Simulation summary

## HfZr2SiC4 (P3m1, no. 156)
HSE06 results
E_form: -0.2 eV/atom

## HfTi3Mo4C8 (P2/m, no. 10), neutral C vacancy (site 3 of 3), supercell size: 32 atoms
r2SCAN results
near-Fermi-level density of states (DOS, window half-width ≈ 0.4 eV): 0.325 states/eV per atom

## VRuO3 (P-1, no. 2), (010) face, thickness t = 12.7 Å
SevenNet-0 (machine-learned potential) results
specific surface energy: 1.8 J/m2

## orthorhombic gadolinium trifluoride, (100) face, thickness t = 9.8 Å
HSE06 results
VBM depth below vacuum: 8.9 eV

## K2HF (R-3m, no. 166)
PBEsol results
bulk elastic modulus: 22 GPa

## HfZrAg (P4/nmm, no. 129), Ag-site Pb, 1/8 substitution
BEEF-vdW results
remark: doubtful: it includes the strain energy of another functional's geometry
substitution energy: 0.1 eV

## Y2AgGa9 (P4/mmm, no. 123), neutral Y vacancy, 24-atom cell, μi = μi(pure element)
r2SCAN+rVV10+SOC results
remark: doubtful: it includes the strain energy of another functional's geometry
formation energy: 3.0 eV

## SnSi5C6 (C222), P substituting for C (next to 4 Si), 1 in 12
PET-MAD-S 1.6 (machine-learned potential) results
substitution energy: 1.1 eV

## CaAl4 (I4/mmm), Sc substituting for Ca, 1 in 9
AM05 results
remark: doubtful: it includes the strain energy of another functional's geometry
substitution energy: 0.7 eV

## Ir2Zn2Ga (P4/mbm, no. 127), Zn-site Sn, 1/12 substitution
r2SCAN+SOC results
near-Fermi-level density of states (DOS, window half-width ≈ 0.4 eV): 0.313 states/eV per atom

## ReSSe (I-4m2, no. 119), S-site As, 1/8 substitution
HSE06 results
calculated maximum bandgap in the neighbourhood of the Fermi energy: 0.848 eV
calculated ε(lowest unoccupied) − ε(highest occupied): 0.000 eV
measured: undoped ReSSe (alloy, P-1): optical gap = 1.39 eV (exciton peak in optical absorption)

## Sc2GeSe4 (I41/amd), Bi substituting for Ge, 1 in 4
SevenNet-0 (machine-learned potential) results
substitution energy: 0.1 eV

## Mg2SeTe (R3m, no. 160), Se-site Cl, 1/16 substitution
PET-OMat-S (machine-learned potential) results
substitution energy: 0.1 eV

## PdAu2 (R-3m, no. 166), (11-20) face, thickness t = 4.3 Å
r2SCAN results
remark: doubtful
near-Fermi-level density of states (DOS, window half-width ≈ 0.2 eV): 0.640 states/eV per atom

## Mg2MnSe3 (Cm), neutral Mn vacancy, 30-atom cell, from the pure elements
PBEsol results
remark: not the ground state; doubtful: it relaxed to a cell whose proportions differ from the given one's by over 8%
formation energy: 2.0 eV

## MgSbSe2Br (C2/m, no. 12), (100) face, thickness t = 13.0 Å
r2SCAN results
specific surface energy: 0.2 J/m2

## CrV2S4 (P-1, no. 2)
PBEsol+DMFT results
largest lasting magnetic moment of any d shell in the paramagnetic regime: 2.849 Bohr magnetons
maximum equal-time d-shell moment: 3.176 Bohr magnetons

## Ta3Nb4Co6 (R-3m, no. 166), (10-11) face, thickness t = 4.2 Å
PBEsol results
calculated VBM–CBM gap: 0.0 eV

## IrAl3 (P63/mmc, no. 194), Al-site In (3-fold site), x_In = 4.17%
PBEsol results
near-Fermi-level density of states (DOS, window half-width ≈ 0.4 eV): 0.231 states/eV per atom

## Ba2AuSe (Cmcm, no. 63)
vdW-DF3-opt2 results
near-Fermi-level density of states (DOS, window half-width ≈ 0.2 eV): 0.653 states/eV per atom

## Fe2Pt2PdNi (Cm, no. 8), (010) face, thickness t = 5.7 Å
PBEsol results
near-Fermi-level density of states (DOS, window half-width ≈ 0.2 eV): 1.053 states/eV per atom
spin polarization near the Fermi level: -53.55 %
maximum atom-resolved spin moment: 3.291 Bohr magnetons

## CsRbNb2N4 (F-43m)
PBEsol results
direction-averaged optical dielectric constant: 7.244
mean long-wavelength refractive index: 2.692
signed birefringence (nε − nω): 0.000

## Nb4Pt (C2/m, no. 12), (100) face, thickness t = 6.6 Å
PBEsol results
specific surface energy: 3.5 J/m2

## B2NP (P-4m2), (100) surface, 7.2 Å film
HSE06 results
calculated direct band gap: 1.572 eV